Simulation summary

rock-salt AgCl in Fm-3m, under 2 GPa | GGA-PBEsol | V/N: 19.6 Å³ per atom; vs measured: AgCl (Fm-3m) at ambient pressure: volume = 21.33 Å³/atom (diffraction)
rhombohedral BeHgS2 in R3m, +3.6% axial strain in the [0001] direction | GGA-PBE | effective mass of electrons: 0.13 m_e
AlB2-type MoB2 | GGA-PBEsol | V/N: 8.6 Å³ per atom; vs measured: volume = 8.14 Å³/atom (diffraction)
B2 NiAl in Pm-3m | r²SCAN | density of states within about 0.2 eV of the Fermi energy: 0.397 states/eV per atom | ⟨v_F⟩: 7.626 10⁵ m/s